DFT results

crystal; symmetry; system; functional; remark; result; expt.
N2 Se1 Sr4; Cmcm, no. 63; at 300 K; r2SCAN; -; "wavenumber below which vibrational modes carry 50% of the heat current 58 cm⁻¹; wavenumber below which vibrational modes carry 90% of the heat current 220 cm⁻¹"; -
Mn3 Si2 Te6; P-31c, no. 163; -; r²SCAN+rVV10 and HSE06; -; "optical permittivity ε_opt 9.53; ionic contribution to the dielectric constant 5.65; RI 3.09; birefringence 0.323; below-bandgap Fresnel reflectance 0.261; electronic polarizability 53.1 Å³ per formula unit"; -
ordered LaSe1.75S0.25; P1, no. 1; -; r²SCAN + SOC; The undoped crystal's own electrons and holes change the coefficient by 10 μV/K or more up to 10¹⁹ per cm³ at 600 K and up to 10¹⁹ at 900 K, and the second set's often at heavier doping and lower temperature too. Those values hang on the gap, and on giving electrons and holes the same relaxation time. r2SCAN usually makes a gap too narrow; "intrinsic carrier concentration at 300 K 1.9e+16 cm^-3; intrinsic carrier concentration at 600 K 1.6e+18 cm^-3; intrinsic carrier concentration at 900 K 8.8e+18 cm^-3"; -
CuZn3InS5 (copper zinc indium sulfide); P1, no. 1; -; r2SCAN; signs depend on the cell's orientation; "11 component of the linear electro-optic tensor r -1.48 pm/V; 21 component of the linear electro-optic tensor r 0.68 pm/V; 31 component of the linear electro-optic tensor r 0.68 pm/V; 42 component of the linear electro-optic tensor r 0.66 pm/V; 53 component of the linear electro-optic tensor r 0.65 pm/V; 23 component of the linear electro-optic tensor r 0.62 pm/V"; -
Bi3CuO6 (bismuth copper oxide); P2/m, no. 10; -; r2SCAN; without LO-TO splitting; highest optical phonon frequency at Γ 598 cm⁻¹; -
Cu2MoO4; Fddd; holes; HSE06 + SOC; -; "Seebeck coefficient S at T = 600 K and doping concentration 1e+18 cm⁻³ 629 uV/K; Seebeck coefficient S at T = 600 K and doping concentration 1e+19 cm⁻³ 431 uV/K; Seebeck coefficient S at T = 600 K and doping concentration 1e+20 cm⁻³ 238 uV/K; Seebeck coefficient S at T = 600 K and doping concentration 1e+21 cm⁻³ 83 uV/K"; -
quartz-type BPO4; P3121; -; HSE06; -; "optical permittivity ε_opt 2.65; RI 1.63; birefringence 0.015; below-bandgap Fresnel reflectance 0.057; electronic polarizability 4.87 Å³ per formula unit"; "refractive index = 1.642 (quartz type, at 589 nm, mean index); BPO4 (I-4): size of the birefringence = 0.0056 (at 589 nm); BPO4 (tetragonal I-4): electronic permittivity = 2.7 (single crystal, in the basal plane, 300 K, FTIR reflectivity)"
LaTaS4 (lanthanum tantalum sulfide); I4_1/amd, no. 141; hole transport; r²SCAN + SOC; -; "Seebeck coefficient S at T = 300 K and doping concentration 1e+18 cm⁻³ 613 uV/K; Seebeck coefficient S at T = 300 K and doping concentration 1e+19 cm⁻³ 416 uV/K; Seebeck coefficient S at T = 300 K and doping concentration 1e+20 cm⁻³ 225 uV/K; Seebeck coefficient S at T = 300 K and doping concentration 1e+21 cm⁻³ 74 uV/K"; -
bandylite (Cu[B(OH)4]Cl); -; -; r2SCAN; -; "√⟨u_c²⟩ of Cu at 298 K 0.140 Å; root-mean-square displacement of copper perpendicular to the c axis at 298 K 0.078 Å; √⟨u_c²⟩ of H at 298 K 0.188 Å; root-mean-square displacement of hydrogen perpendicular to the c axis at 298 K 0.157 Å; √⟨u_c²⟩ of B at 298 K 0.123 Å; root-mean-square displacement of boron perpendicular to the c axis at 298 K 0.079 Å"; -
InGa2CrS6 (indium gallium chromium sulfide); C2/c, no. 15; at 300 K; r2SCAN; -; "wavenumber below which vibrational modes carry 50% of the heat current 34 cm⁻¹; wavenumber below which vibrational modes carry 90% of the heat current 111 cm⁻¹"; -
ordered Sr0.5Ca0.5O; I4_1/amd, no. 141; at 300 K; r2SCAN; -; "cubic-to-harmonic force ratio in percent at classical thermal displacements 14; 100 × τ_4ph⁻¹/τ_total⁻¹ for heat-carrying modes 9; percentage of lattice thermal conductivity from wave-like tunnelling 5"; -
Sr2InTaO6 (strontium indium tantalum oxide); Fm-3m, no. 225; hole transport; HSE06 + SOC; -; "maximum power factor divided by relaxation time at 300 K 38 ×10¹⁰ W/(m K² s); maximum power factor divided by relaxation time at 600 K 79 ×10¹⁰ W/(m K² s); maximum power factor divided by relaxation time at 900 K 99 ×10¹⁰ W/(m K² s)"; -
Al2SeS2; I41md; -; r²SCAN+rVV10; -; "root-mean-square displacement of Al along one axis at 0 K 0.054 Å; root-mean-square displacement of Se along one axis at 0 K 0.052 Å; root-mean-square displacement of S along one axis at 0 K 0.052 Å"; -
MgV2O6 (magnesium vanadium oxide); C2/c, no. 15; electrons in the conduction band; HSE06 + SOC; The electrons are so heavy that they may hop rather than move in bands, which the calculation assumes; "Seebeck coefficient S at T = 600 K and doping concentration 1e+18 cm⁻³ -825 uV/K; Seebeck coefficient S at T = 600 K and doping concentration 1e+19 cm⁻³ -627 uV/K; Seebeck coefficient S at T = 600 K and doping concentration 1e+20 cm⁻³ -428 uV/K; Seebeck coefficient S at T = 600 K and doping concentration 1e+21 cm⁻³ -230 uV/K"; -
Sr3Al2WO9 (strontium aluminum tungsten oxide); P-3m1, no. 164; electrons in the conduction band; HSE06 + SOC; -; "Seebeck coefficient S at T = 600 K and doping concentration 1e+18 cm⁻³ -715 uV/K; Seebeck coefficient S at T = 600 K and doping concentration 1e+19 cm⁻³ -518 uV/K; Seebeck coefficient S at T = 600 K and doping concentration 1e+20 cm⁻³ -330 uV/K; Seebeck coefficient S at T = 600 K and doping concentration 1e+21 cm⁻³ -178 uV/K"; -
Ba2YAuO6 (barium yttrium gold oxide); Fm-3m, no. 225; -; r2SCAN; -; "calculated minimum vertical gap between the valence and conduction bands 2.14 eV; calculated band-gap energy (incl. SOC) 2.06 eV"; -